compound  symmetry  case  expt.  functional  remark  result
Hf-Pd-Au compound Hf₂PdAu  Fm3̄m  -  -  r²SCAN  -  N(E) within ~0.2 eV of E_F 0.969 states/eV per atom; Fermi velocity averaged over the Fermi surface 4.630 10⁵ m/s
cesium rubidium chloride CsRb₄Cl₅  Immm  -  -  r²SCAN+D4  -  static dielectric constant κ 5.0
Mn-Al compound MnAl  Pm3̄m  (110)-plane biaxial strain: +1.6%  -  optPBE-vdW  -  net magnetic moment μ 0.93 μB/atom
TiSi₃C₄  Pmm2  (001)-plane biaxial strain: +1%  -  HSE06  -  theoretical E_gap 2.23 eV
gold zinc gallium selenide AuZnGaSe₃  Cm  -  -  PET-MAD-S 1.6 (machine-learned potential)  -  V/N 24.0 Å³ per atom
Heusler SnCo₂Sc  -  at p = 10 GPa  SnCo2Sc (Fm-3m) at ambient pressure: volume 14.81 Å³/atom (diffraction)  HISS  doubtful  V/N 15.1 Å³ per atom
Au₆TeSe₆  R3̄m  -  -  r²SCAN  -  V/N 23.7 Å³ per atom
AlGa₃SbP₃  Pm  -  -  PBEsol  doubtful: the gap is so narrow that the bands may be inverted  m_h* (harmonic average over directions) 0.186 m₀
chalcopyrite GaCuTe₂  I4̄2d  +1.5% strain applied along the [001] axis  unstrained GaCuTe2 (chalcopyrite, I-42d): band gap 1.23 eV  r²SCAN  -  theoretical minimum direct energy gap 0.695 eV
sodium cadmium phosphide NaCdP  F4̄3m  -  -  PET-MAD-S 1.6 (machine-learned potential)  -  V/N 21.5 Å³ per atom
rubidium cadmium thorium selenide Rb₂CdThSe₄  P2/m  -  -  r²SCAN  -  density 5.460 g/cm3; mean NN distance 3.025 Å; lattice parameter a 7.370 Å; b-axis length 4.302 Å; c 8.409 Å; lattice angle β of the conventional cell 108.5 degrees
La-Au-Cu compound La₂AuCu  P4/mmm  -  -  HSE06  -  N(E) within ~0.2 eV of E_F 0.577 states/eV per atom; Fermi velocity averaged over the Fermi surface 6.431 10⁵ m/s; isotropic shear modulus μ (Hill approximation) 23.86 GPa; aggregate Young's modulus Y (VRH) 62.98 GPa; elastic constant C11 96.61 GPa; elastic constant C12 39.80 GPa
calcium palladium gallium germanide CaPdGa₂Ge  I4mm  -  -  MACE-MPA-0 (machine-learned potential)  -  E_f -0.60 eV atom⁻¹
Ir2CuAl  P4/mmm  -  -  PET-OMAD-S (machine-learned potential)  -  isotropic shear modulus μ (Hill approximation) 100.1 GPa; aggregate Young's modulus Y (VRH) 262.4 GPa; elastic constant C11 396.2 GPa; elastic constant C12 105.5 GPa; elastic constant C13 192.3 GPa; elastic constant C33 312.6 GPa
Mg3Rh3Ge  R-3m  -  -  PBEsol  -  elastic constant C33 190.5 GPa; elastic constant C44 66.00 GPa; isotropic Poisson ratio (VRH) 0.268; speed of sound (longitudinal, polycrystalline) 5.651 km/s; speed of sound (shear waves, polycrystal) 3.181 km/s; Debye temperature from elastic constants 419.7 K
sodium lead cadmium chloride Na₂PbCdCl₆  R3  -  -  HSE06  -  theoretical E_gap 4.55 eV
rubidium potassium fluoride RbK₂F₃  Immm  -  -  HSE06+BSE  -  binding energy of the lowest zero-momentum exciton 1.708 eV; optical gap (lowest bright exciton) 5.435 eV; n at 589 nm including e–h interaction 1.490
strontium hafnium sulfide Sr₂Hf₃S₈  C2/m  -  -  HLE16  -  average ε_∞ 5.296; orientationally averaged refractive index in the long-wavelength limit 2.301
Ga2AsP  Cmmm  -  Ga2AsP (alloy, F-43m): band gap 2.0 eV (300 K)  LDA  -  theoretical E_gap 0.62 eV
Al₃NPAs  Imm2  at p = 7.5 GPa  -  r²SCAN0  -  theoretical minimum direct energy gap 2.304 eV
AlGa₃P₂Sb₂  Amm2  -  -  HSE06  -  theoretical E_gap 0.91 eV
RaAg₂SiS₄  I4̄2m  -  -  PBEsol  -  theoretical E_gap 0.92 eV
Cu2GaAl3  P-4m2  -  -  MACE-MPA-0 (machine-learned potential)  -  isotropic shear modulus μ (Hill approximation) 43.79 GPa; aggregate Young's modulus Y (VRH) 113.5 GPa; elastic constant C11 153.3 GPa; elastic constant C12 56.52 GPa; elastic constant C13 68.34 GPa; elastic constant C33 141.9 GPa
potassium niobium sulfide KNbS₂  P6̄m2  -  -  PBEsol  -  conduction-band effective mass 0.86 m₀